First-principles data

trigonal cadmium telluride (CdTe) (No. 156), Mg_Cd, 1 out of 18 / PBE0@PBE / calculated maximum gap around the Fermi energy: 2.411 eV / calculated E_LUMO − E_HOMO: 2.411 eV [observed: undoped CdTe (F-43m): band gap = 1.45 eV (298 K)]
cubic Ba₂ZnMoO₆ (No. 225), N_O, 1 out of 24 / r²SCAN+D3(BJ) / calculated maximum gap around the Fermi energy: 1.843 eV / calculated E_LUMO − E_HOMO: 0.000 eV
buetschliite (K₂CaC₂O₆), Sr_K, 1 out of 8 / revPBE+D3(BJ) / calculated maximum gap around the Fermi energy: 3.711 eV / calculated E_LUMO − E_HOMO: 0.349 eV
Ge7Si (C2/m) / HSE06@PBE / calculated maximum gap around the Fermi energy: 0.709 eV / calculated E_LUMO − E_HOMO: 0.709 eV
tetragonal Cu₁₀Hg₂Sb₄S₁₃ (No. 121), Ca_Cu (site 1 of 3), 1 out of 10 / RPBE / calculated maximum gap around the Fermi energy: 0.319 eV / calculated E_LUMO − E_HOMO: 0.000 eV
laurionite-type HPbOBr / DFT-LDA / calculated maximum gap around the Fermi energy: 2.934 eV / calculated E_LUMO − E_HOMO: 2.934 eV
monoclinic InGaAl₄N₆ (No. 8) / DFT (PBEsol) / calculated maximum gap around the Fermi energy: 2.267 eV / calculated E_LUMO − E_HOMO: 2.267 eV
monoclinic lithium zinc germanate (Li₂ZnGeO₄) (No. 7), N_O (site 3 of 4), x_N = 6.25% / HSE06@PBE (remark: doubtful) / calculated maximum gap around the Fermi energy: 2.480 eV
orthorhombic SnGeSi₂O₈ (No. 35) / PBEsol0 / calculated maximum gap around the Fermi energy: 5.186 eV / calculated E_LUMO − E_HOMO: 5.186 eV
rhombohedral lithium hexafluoroniobate (LiNbF₆) (No. 148), Mo_Nb, 1 out of 4 / DFT (PBE) / calculated maximum gap around the Fermi energy: 3.922 eV / calculated E_LUMO − E_HOMO: 0.168 eV
hexagonal scandium oxysulfide (Sc₂O₂S) (No. 194), Va_O[0], periodic cell with 30 atoms / rSCAN / calculated maximum gap around the Fermi energy: 1.579 eV / calculated E_LUMO − E_HOMO: 0.795 eV
tetragonal Ba₄In₂S₅Te₂ (No. 127) / HSE06 hybrid DFT / calculated maximum gap around the Fermi energy: 2.903 eV / calculated E_LUMO − E_HOMO: 2.903 eV
orthorhombic RbKAl₂F₈ (No. 65) / HSE06@PBE / calculated maximum gap around the Fermi energy: 9.406 eV / calculated E_LUMO − E_HOMO: 9.406 eV
cubic Zn₄TeSe₃ (No. 215) / DFT (PBEsol) / calculated maximum gap around the Fermi energy: 1.034 eV / calculated E_LUMO − E_HOMO: 1.034 eV
InGa3Se3S (P3m1), Cl substituting for Se (site 1 of 3), 1 in 12 / PBE+D3(BJ) (remark: doubtful: the moment doesn't fit the electron count, so bands are partly filled on this k-mesh) / calculated maximum gap around the Fermi energy: 0.431 eV / calculated E_LUMO − E_HOMO: 0.000 eV
tetragonal Cd₂ZnTe₃ (No. 119), Ga_Zn, 1 out of 5 / PBE+D3(BJ) / calculated maximum gap around the Fermi energy: 0.592 eV / calculated E_LUMO − E_HOMO: 0.000 eV
tetragonal Hf₃ZrO₈ (No. 121) / BLYP / calculated maximum gap around the Fermi energy: 4.295 eV / calculated E_LUMO − E_HOMO: 4.295 eV
monoclinic aluminum sulfide (Al₂S₃) (No. 9), Cl_S (site 3 of 3), 1 out of 18 / HSE06 hybrid DFT / calculated maximum gap around the Fermi energy: 1.875 eV / calculated E_LUMO − E_HOMO: 1.000 eV / net spin magnetisation per cell: 1 μ_B / highest spin moment of any atom: 0.234 μ_B [observed: undoped Al2S3 (P61): band gap = 4.1 eV]
NbS2I2, Te substituting for I in a sheet, 25% Te / DFT (PBEsol) (remark: doubtful: the moment doesn't fit the electron count, so bands are partly filled on this k-mesh) / calculated maximum gap around the Fermi energy: 0.794 eV / calculated E_LUMO − E_HOMO: 0.000 eV
MgCdZn2S4 (Pm), neutral S vacancy (next to 1 Cd, 2 Mg and 1 Zn), 32-atom cell / DFT (PBEsol) / calculated maximum gap around the Fermi energy: 2.085 eV / calculated E_LUMO − E_HOMO: 2.085 eV
MgZnO2 (P3m1), Al substituting for Zn, 11.1% Al / PBEsol+U / calculated maximum gap around the Fermi energy: 2.241 eV / calculated E_LUMO − E_HOMO: 0.000 eV [observed: Mg0.5Zn0.5O (alloy): band gap = 4.5 eV (film)]
triclinic Cd₃Hg₃Se₂Te₄ (No. 1), Va_Se[0] (site 1 of 2), periodic cell with 24 atoms / HSE06 hybrid DFT / calculated maximum gap around the Fermi energy: 1.071 eV / calculated E_LUMO − E_HOMO: 1.071 eV
orthorhombic HfZrTi₂O₈ (No. 35), vanadium replacing titanium (site 1 of 2), x_V = 25% / B3LYP+D3(BJ)-ATM (remark: doubtful) / calculated maximum gap around the Fermi energy: 2.955 eV
ilmenite-type MgGeO3 (R-3), Zn substituting for Mg, 1 in 8 / WC / calculated maximum gap around the Fermi energy: 3.220 eV / calculated E_LUMO − E_HOMO: 3.220 eV [observed: undoped MgGeO3 (Pbca): optical gap = 5.68 eV (polycrystal, 295 K, diffuse reflectance)]